DFT results

Formula; Space group; Case; Theory; Remark; Result; observed
LiSSb; P2₁/m, No. 11; -; DFT-PBEsol; -; calculated electronic band gap 0.00 eV; -
Zr2CrZn3; R-3m; -; PBEsol+DMFT; -; "max. long-lived d moment (PM state) 1.398 Bohr magnetons; largest unscreened (instantaneous) d-shell local moment 2.536 Bohr magnetons; effective mass enhancement 1.848"; -
KBSiS4; I-4; -; HLE16; -; effective mass of electrons 1.21 m0; -
Ca₂LaNiSr; P4/mmm, No. 123; (100)-plane biaxial strain: -2.25%, cell clamped out of plane; DFT-r2SCAN; -; lowest zone-center optical phonon frequency (negative if imaginary) 50.21 cm⁻¹; -
Co₂SiZn₂; P3̄m1, No. 164; -; HISS; -; calculated electronic band gap 0.00 eV; -
ordered In₀.₂₅Ga₀.₇₅P₀.₇₅Sb₀.₂₅; P3m1, No. 156; -; PBE0; -; calculated electronic band gap 1.03 eV; -
GaPtW₆; Pm3̄, No. 200; -; DFT-r2SCAN; -; ΔE_f 0.01 eV/atom; -
Cu₂Pd₅Pt; I4/mmm, No. 139; -; r2SCAN+SOC; -; "density of states within about 0.4 eV of the Fermi energy 1.168 states/eV per atom; enthalpy of mixing ΔH_mix from the P4/mmm end members Pt₃Cu and Pd₃Cu -9.679 meV per atom"; -
RbCdClBr2; P21/m; -1.5% biaxial strain in the (001) plane; DFT-PBEsol; -; "strain-induced change in total energy 0.992 meV per atom; average of the two in-plane principal stresses (tension taken as positive) -0.330 GPa"; -
Hf2Ti2CN; Cmmm; -; DFT-PBEsol; -; B_0 200 GPa; -
Ca₃O₈V₂; C2/m, No. 12; -; r2SCAN+D3(BJ)-ATM; -; calculated electronic band gap 3.92 eV; Ca3O8V2 (R3c): optical gap 3.55 eV (powder, UV-vis diffuse reflectance onset)
I₆MgRbSb; P312, No. 149; pressurized to 8 GPa; PET-OMAD-S (machine-learned potential); without LO-TO splitting; ω_max(Γ) 289 cm⁻¹; -
zincblende OZn; -; -; DD-RSH-CAM; -; calculated electronic band gap 3.76 eV; band gap 3.27 eV (zinc blende)
ordered In₀.₂₅Al₀.₇₅Bi; Cm, No. 8; -; DFT-HSE06; -; ΔE_f -0.03 eV/atom; -
BeCd₂HgSe₄; Pmm2, No. 25; -; DFT-HSE06; -; calculated electronic band gap 1.36 eV; -
NbRu₃Ti₂; P4/mmm, No. 123; cell parameters taken from ZrTi₂Ru₃; DFT-PBEsol; without LO-TO splitting; ω_max(Γ) 309 cm⁻¹; -
FePtRe; P3m1, No. 156; -; DFT-HSE06; "not the ground state; doubtful"; lowest zone-center optical phonon frequency (negative if imaginary) -34.19 cm⁻¹; -
AlB2-type CaSi₂; -; pressurized to 10 GPa; HISS; -; "density of states within about 0.2 eV of the Fermi energy 0.376 states/eV per atom; mean magnitude of the group velocity on the Fermi surface 6.721 10⁵ m/s"; -
BeCd₂S₂Te; P3m1, No. 156; -; vdW-DF-cx; -; ΔE_f -0.46 eV/atom; -
AgAlS₂; Pna2₁, No. 33; pressurized to 4 GPa; DFT-r2SCAN; -; "lowest zone-center optical phonon frequency (negative if imaginary) 33.57 cm⁻¹; mean electronic dielectric constant ε_∞ 5.344; isotropically averaged refractive index n(λ → ∞) 2.312"; AgAlS2 (chalcopyrite, I-42d) at ambient pressure: refractive index 2.3
CdSiN2; I-42d; +2.4% biaxial strain in the (001) plane, other dimensions held; DFT-r2SCAN; -; calculated electronic band gap 1.93 eV; -
SrCa2Ga4; Immm; -; DFT-HSE06; -; B_0 40 GPa; -
CsKSeS; P3m1; -; DFT-PBEsol; doubtful; orientationally averaged effective hole mass (harmonic average) 1.815 m0; -
rocksalt HRb; -; -; G0W0+BSE; -; refractive index at λ = 589 nm from the Bethe–Salpeter equation 1.753; -
GeIrPt₂; Fmmm, No. 69; -; PET-OMat-S (machine-learned potential); -; ΔE_f -0.19 eV/atom; -
Li₆S₂Se; I4/mmm, No. 139; -; DFT-HSE06; -; calculated smallest direct gap 4.402 eV; -
Al₆AsP₄Sb; P3m1, No. 156; -; DFT-HSE06; -; ΔE_f -0.59 eV/atom; -
Cd2SSe; P-4m2; +4.5% biaxial strain in the (110) plane, other dimensions held; DFT-PBEsol; -; "strain-induced change in total energy 35.66 meV per atom; average of the two in-plane principal stresses (tension taken as positive) 4.389 GPa"; -
B₂PSb; R3m, No. 160; +4.5% (112̄0) biaxial strain; DFT-HSE06; -; calculated smallest direct gap 1.536 eV; -
Ti2WAl; P4/mmm; -; DFT-r2SCAN; -; "density of states within about 0.2 eV of the Fermi energy 0.551 states/eV per atom; mean magnitude of the group velocity on the Fermi surface 4.187 10⁵ m/s; Drude plasma energy ħω_p averaged over directions 4.124 eV; ħω_p,ab 4.444 eV; bare c-axis plasma frequency ω_p,c 3.396 eV; ρ_0λ averaged over transport directions 13.17 10⁻¹⁶ Ω m²"; -
Mo₄Nb₃Ru; P4/mmm, No. 123; -; MACE-MPA-0 (machine-learned potential); without LO-TO splitting; ω_max(Γ) 247 cm⁻¹; -
Ba₃Lu₄O₉; R3, No. 146; -0.75% [11̄00] uniaxial strain; DFT-PBEsol; without LO-TO splitting; ω_max(Γ) 674 cm⁻¹; -